[LDA] Cu5In (space group C2/m), +1.5% biaxial strain in the (001) plane: theoretical band gap E_g = 0.00 eV
[DSH] K2TlAsBr6 (space group R3, #146), using the K2TlAsCl6 cell parameters: theoretical band gap E_g = 2.06 eV
[HSE06] Y3Lu5O4 (space group C2): theoretical band gap E_g = 0.00 eV
[r²SCAN] PtCu2 (space group Cmcm, #63): lowest zone-centre optic mode frequency (negative when imaginary) = 97.77 cm^-1
[r2SCAN50] silicon(IV) sulfide (space group Pnnm, #58): theoretical minimum direct band gap = 4.237 eV
[PBEsol] Gd3YO (space group Pm-3m), at 0.5 GPa: lattice constant a = 4.889 Å, crystal density = 8.194 g/cm³, mean nearest-neighbour (NN) spacing = 2.647 Å, ⟨d⟩ from the Gd site to its 2 NNs = 2.445 Å
[PET-MAD-S 1.6 (machine-learned potential)] ZnMg3SeS3 (space group Pmm2, #25): atomic volume = 22.7 A^3/atom
[MACE-MPA-0 (machine-learned potential)] LaYTl2S4 (space group P2/m, #10), under biaxial strain of +2.4% in the (001) plane: elastic strain energy = 7.858 meV/atom, ⟨σ_∥⟩ (tension positive) = 1.816 GPa
[PBEsol] manganese monogermanide (space group P6/mmm, #191), using the MnSn cell parameters: electronic density of states near the Fermi level (within about 0.2 eV) = 0.517 states/eV per atom, spin polarisation in the vicinity of the Fermi level = -32.21 %, largest single-site spin moment (m_max) = 2.457 μ_B; vs observed: MnGe (P213): ordered moment = 1.81 μB (for Mn, in a model of a helix of constant moment, at 1.8 K, by neutron diffraction, on a powder)
[HSE03] Cd2Mn2SeTe3 (space group P3m1) (remark: not the ground state): atomic volume = 32.4 A^3/atom
[PBEsol] RbCa2O6At (space group R-3, #148): static ε_r = 9.8
[r²SCAN] CrNi5 (space group Cmmm, #65), using the WNi5 cell parameters: net spin moment = 0.91 μB per atom
[PBEsol] In5AlAs3Sb3 (space group P3m1, #156): incompressibility = 50 GPa
[SCAN] Sc2CdO4 (space group R3m, #160): theoretical minimum direct band gap = 2.633 eV
[HISS] Heusler MnCo2Ge, under an applied pressure of 7.5 GPa (remark: doubtful: the run may have ended in a false, metastable or unconverged electronic or spin state): atomic volume = 11.4 A^3/atom
[evGW@r2SCAN] BiScO3 (space group R3c): theoretical band gap E_g = 4.49 eV
[SevenNet-0 (machine-learned potential)] Mg4Mn4SiGe3 (space group I4mm, #107): shear modulus (VRH average) = 20.02 GPa, VRH Young's modulus = 53.40 GPa, Γ-point frequency of the computational cell's topmost phonon branch = 304.0 cm^-1, energy relative to the composition-weighted average of MgMnSi and MgMnGe in their P4/nmm forms = 2.853 meV/atom, Poisson's ratio from the Hill-averaged bulk and shear moduli = 0.334, v_L (polycrystal) = 4.043 km s⁻¹
[BEEF-vdW] La3YLu2Se3S3 (space group Cm, #8): electronic density of states near the Fermi level (within about 0.4 eV) = 0.531 states/eV per atom, energy relative to the composition-weighted average of LaYSeS and LaLuSeS in their R3m forms = 0.858 meV/atom
[PBEsol] AlSc2Hf (space group P4/mmm): electronic density of states near the Fermi level (within about 0.2 eV) = 0.886 states/eV per atom, mean magnitude of the group velocity on the Fermi surface = 3.031 10⁵ m/s, shear modulus (VRH average) = 51.16 GPa, VRH Young's modulus = 127.2 GPa, stiffness matrix element C11 = 148.9 GPa, stiffness matrix element C12 = 28.33 GPa
[PBEsol] Ir2PtNi (space group Pmmm, #47): atomic volume = 13.5 A^3/atom
[PBEsol+U] rhombohedral barium metatitanate, under biaxial strain of +0.8% in the (0001) plane (remark: doubtful): theoretical band gap E_g = 2.02 eV; vs observed: unstrained BaTiO3 (tetragonal, P4mm): band gap = 3.2 eV (approximate)
[PBEsol] Ni3AgAu2In6 (space group R-3, #148), biaxially strained by +4.5% in the (0001) plane, cell otherwise fixed (remark: without LO-TO splitting): highest phonon wavenumber at q = 0 (without LO–TO splitting) = 211 cm^-1
[HSE06] Be2Cd3SeS4 (space group Cm, #8): theoretical band gap E_g = 2.75 eV
[HSE06] Rh3Sn (space group Pm-3m, #221): electronic density of states near the Fermi level (within about 0.2 eV) = 0.540 states/eV per atom, mean magnitude of the group velocity on the Fermi surface = 5.280 10⁵ m/s, shear modulus (VRH average) = 79.31 GPa, VRH Young's modulus = 213.4 GPa, stiffness matrix element C11 = 285.2 GPa, stiffness matrix element C12 = 203.0 GPa